formula  symmetry  measured  method  shear modulus [GPa]  E-modulus [GPa]
Sn3AuSe2  I4/mmm, #139  -  r2SCAN+rVV10  26  68
Hg3La2  Cmcm, #63  -  r2SCAN  20  53
Bi2SeS2  R3m  -  r2SCAN+rVV10  21  53
Rh5ZrY4  P4/mmm, #123  -  r2SCAN  38  103
V2Zn4O9  P2_1, #4  -  r2SCAN+U  36  98
rhombohedral Sb2Te3  R-3m  shear modulus = 18 GPa (polycrystal, 300 K, resonant ultrasound), Young's modulus = 45 GPa (polycrystal, 300 K, resonant ultrasound)  r2SCAN+rVV10  20  50
LaV3O9  P21/m  -  r2SCAN  21  59
Zr4Al2S  Amm2  -  r2SCAN+rVV10  50  130